Pd$_{8}$CuSi$_{2}$ [C2/m] by r²SCAN -> elastic stiffness C46 -2.4 GPa
barium metavanadate [P-31m] by r²SCAN -> hole effective mass in the ab plane 1.1 m_0, hole effective mass along the c axis 1.4 m_0
C$_{10}$H$_{21}$NO$_{7}$ [P2$_{1}$] by r²SCAN+rVV10 -> formation energy -0.5 eV atom⁻¹
Hg$_{2}$P$_{2}$Se$_{6}$ [C2/c] by r²SCAN+rVV10 -> dE_g/dP -52.9 meV/GPa, theoretical volume deformation potential of the band gap a$_{V}$ 1.23 eV, theoretical a$_{V}$ (lowest direct gap) 1.13 eV, K 23.3 GPa; vs lab value: bulk modulus 29.7 GPa (synchrotron powder XRD in a diamond anvil cell at room temperature)
Y$_{2}$AmF$_{8}$ [C2/m] by r²SCAN -> magnitude of the Am spin magnetic moment with spin-orbit coupling 6.29 μB, spin contribution to the total magnetic moment with SOC 6.87 μB per formula unit
Nb$_{5}$Ru$_{6}$Ge [Immm] by r²SCAN -> occupation n_4d per Nb atom 4.0, mean energy of the filled niobium 4d states measured from the Fermi level -2.89 eV, occupation n_4d per Ru atom 7.3, mean energy of the filled ruthenium 4d states measured from the Fermi level -2.86 eV, occupation n_4s per Ge atom 1.3, mean energy of the filled germanium 4s states measured from the Fermi level -9.89 eV
NiRh$_{6}$Pt [P4/mmm] by r²SCAN -> J$_{s}$ 0.44 T, spin polarization at E$_{F}$ -3 %
Ca3Cu2Si4O14 [C2/c] by r²SCAN -> CBM effective mass 13.00 m_0
beta-K$_{2}$Hg$_{3}$Ge$_{2}$S$_{8}$ by r²SCAN+rVV10 -> occupation n_3p per K atom 6.0, VBM-referenced center of mass of the occupied K 3p partial DOS -13.02 eV, occupation n_5d per Hg atom 9.9, VBM-referenced center of mass of the occupied Hg 5d partial DOS -6.61 eV, occupation n_4s per Ge atom 1.2, VBM-referenced center of mass of the occupied Ge 4s partial DOS -10.36 eV
Tl2MnBr5 [P4/mmm] by r²SCAN+U+rVV10 -> magnetization M 0.5 μ_B/atom
Cs$_{2}$U$_{3}$Po$_{2}$O$_{14}$ [P-1] by r²SCAN -> occupation n_6p per Po atom 1.8, VBM-referenced center of mass of the occupied Po 6p partial DOS -4.02 eV, occupation n_2p per O atom 4.6, VBM-referenced center of mass of the occupied O 2p partial DOS -2.21 eV
TaNi$_{5}$Zn$_{4}$ [P4/mmm] by r²SCAN -> average Ta Bader charge 0.87 e, average Ni Bader charge -0.35 e, average Zn Bader charge 0.22 e
Ca2CrWO6 [P-1] by HSE06 -> theoretical VBM–CBM gap 1.0 eV
EuRhGe$_{3}$ [I4mm] by r²SCAN -> resistivity × MFP, worst axis 22.5 ×10⁻¹⁶ Ω m²
Fe3Ga2Si3 [P-1] by HSE06 -> theoretical VBM–CBM gap 0.3 eV
HfZnPN [R-3m] by r²SCAN -> ⟨V$_{Bader}$⟩(Hf) 11.8 Å^3, ⟨V$_{Bader}$⟩(Zn) 12.2 Å^3, ⟨V$_{Bader}$⟩(P) 21.8 Å^3, ⟨V$_{Bader}$⟩(N) 13.7 Å^3